1. rhombohedral PbK2Se2O8 (R-3m, No. 166), -0.8% (11-20) biaxial strain: DFT (PBEsol) (remark: without LO-TO splitting) maximum zone-center phonon frequency (no LO-TO splitting) 878 cm-1
2. BaSr2ZnSi2O8 (P-3m1), -0.75% biaxial strain in the (11-20) plane: DFT (PBEsol) (remark: without LO-TO splitting) maximum zone-center phonon frequency (no LO-TO splitting) 1003 cm-1
3. monoclinic ordered GeS0.5Te1.5 (Cm, No. 8), +1.6% (001) biaxial strain: r²SCAN+D3(BJ) (remark: doubtful: a label or description may not fit the structure that was computed; without LO-TO splitting) maximum zone-center phonon frequency (no LO-TO splitting) 379 cm-1
4. β-Sn (I41/amd), +0.5% uniaxial strain along [001]: GFN1-xTB (tight binding) (remark: without LO-TO splitting) maximum zone-center phonon frequency (no LO-TO splitting) 207 cm-1; vs experimental value: unstrained Sn (beta-Sn, body-centred tetragonal, I41/amd): highest zone-centre phonon 125.1 cm⁻¹ (300 K, Raman scattering)
5. monoclinic Se2Br (C2/m, No. 12), at the lattice parameters of Se2Cl: rVV10 (remark: without LO-TO splitting) maximum zone-center phonon frequency (no LO-TO splitting) 248 cm-1
6. zircon-type LuPO4 (I41/amd), -3% uniaxial strain along [001]: r2SCAN meta-GGA (remark: without LO-TO splitting) maximum zone-center phonon frequency (no LO-TO splitting) 1085 cm-1; vs experimental value: unstrained LuPO4 (I41/amd): highest zone-centre phonon 1069 cm⁻¹ (single crystal, polarized micro-Raman at room temperature)
7. TiPt2S2Se4 (P3m1): HSE06+D3(BJ) (remark: without LO-TO splitting) maximum zone-center phonon frequency (no LO-TO splitting) 354 cm-1
8. Cu2ZnSnS4 (I-4), -3% uniaxial strain along [001]: r2SCAN meta-GGA (remark: without LO-TO splitting) maximum zone-center phonon frequency (no LO-TO splitting) 345 cm-1; vs experimental value: unstrained Cu2ZnSnS4 (I-4): highest zone-centre phonon 352 cm⁻¹ (single crystal, polarised Raman scattering)
9. orthorhombic BaSBr (Immm, No. 71): DFT (PBEsol) (remark: without LO-TO splitting) maximum zone-center phonon frequency (no LO-TO splitting) 488 cm-1
10. trigonal Zn3S2Se (P31m, No. 157): DFT (PBEsol) (remark: without LO-TO splitting) maximum zone-center phonon frequency (no LO-TO splitting) 323 cm-1
11. Ca2Rh2Hg (Immm): PET-OMAD-S (machine-learned potential) (remark: without LO-TO splitting) maximum zone-center phonon frequency (no LO-TO splitting) 212 cm-1
12. trigonal ZnCd2Te3 (P3m1, No. 156), +1% biaxial strain parallel to (0001), zero out-of-plane strain: Stillinger-Weber (force field) (remark: without LO-TO splitting) maximum zone-center phonon frequency (no LO-TO splitting) 257 cm-1